Stillinger-Weber (force field) gives Hg3S2Te (I-4m2, #119) a K0 of 56 GPa.
PET-OMAD-S (machine-learned potential) gives cubic PbZrO3 (Pm-3m) a K0 of 159 GPa. In the lab, PbZrO3 (Pbam) shows a bulk modulus of 102 GPa.
SevenNet-0 (machine-learned potential) predicts that InGaNAs (P3m1) has a K0 of 65 GPa.
SevenNet-0 (machine-learned potential) gives AlGaInS6Sc (R3, #146) a K0 of 77 GPa.
SevenNet-l3i5+D3(BJ) (machine-learned potential) predicts that O3P2 (Fd-3m, #227) has a K0 of 8 GPa.
PET-OMat-S+D3(BJ) (machine-learned potential) predicts that ordered Hf0.5Zr0.5Cl4 (P2, #3) has a K0 of 11 GPa.
MACE-MPA-0 (machine-learned potential) gives MgB2ZrO6 (R-3) a K0 of 131 GPa.
PET-MAD-S 1.6 (machine-learned potential) gives Ag4LiSb2 (R-3m, #166) a K0 of 45 GPa.
PBEsol predicts that ordered Mg0.75Zn0.25O (Pm-3m, #221) has a K0 of 166 GPa.
WC gives rock-salt BaO a K0 of 78 GPa. Experimentally, it has a bulk modulus of 72 GPa (powder).
PBE+D4 gives InGaS2 (P-6m2) a K0 of 37 GPa.
PBEsol predicts that FNiPSn (P4/mmm, #123) has a K0 of 83 GPa.
PET-OMAD-S (machine-learned potential) gives ordered Ge0.5Sn2.5N4 (F-43m, #216) a K0 of 180 GPa.
PBE predicts that AlInPSb (Pmm2, #25) has a K0 of 54 GPa.
PBEsol predicts that Al4AsBi2Sb (P-42m, #111) has a K0 of 52 GPa.
PET-OMAD-S+D3(BJ) (machine-learned potential) gives Al2As6In5Sb (Imm2, #44) a K0 of 60 GPa.
MACE-MPA-0 (machine-learned potential) predicts that Bi3Mn2Rh2Sb (Pm, #6) has a K0 of 76 GPa.
SevenNet-0 (machine-learned potential) gives GaIn4N6Sc (P3m1, #156) a K0 of 124 GPa.
PBE gives α-CsPbI3 (Pm-3m) a K0 of 15 GPa. Experimentally, CsPbI3 (Pnma) has a bulk modulus of 14 GPa (powder, synchrotron XRD in a diamond anvil cell).
CHGNet 0.3.0 (machine-learned potential) predicts that Ba2BiO6V (P4/mmm, #123) has a K0 of 105 GPa.
LDA predicts that ordered GaP0.5As0.5 (P-4m2, #115) has a K0 of 82 GPa.
MACE-MPA-0 (machine-learned potential) predicts that CdMgSSe (Pmm2, #25) has a K0 of 47 GPa.
GFN1-xTB (tight binding) predicts that rock-salt VN (Fm-3m) has a K0 of 158 GPa. In the lab, VN (Fm-3m) shows a bulk modulus of 267.7 GPa (film, from elastic constants measured by line-focus acoustic microscopy).
PBE predicts that ordered In0.5Ga0.5Sb (P3m1, #156) has a K0 of 40 GPa.
PET-OMat-S (machine-learned potential) gives Al2NP (Ima2, #46) a K0 of 111 GPa.
PBE gives Ni3Si (Pm-3m, #221) a K0 of 212 GPa.
PBE gives AlAsBiIn (Pmm2, #25) a K0 of 43 GPa.
optB88-vdW predicts that WZrS2Te2 (P-6m2) has a K0 of 42 GPa.
PBEsol gives fcc Au a K0 of 173 GPa. In the lab, it shows a bulk modulus of 167 GPa.
PBE gives FeNiPdPt (Pmmm, #47) a K0 of 193 GPa.
MACE-MPA-0 (machine-learned potential) predicts that AlBIn2Sb4 (P-4m2, #115) has a K0 of 50 GPa.
PBEsol predicts that Fe2InTm (Fm-3m, #225) has a K0 of 90 GPa.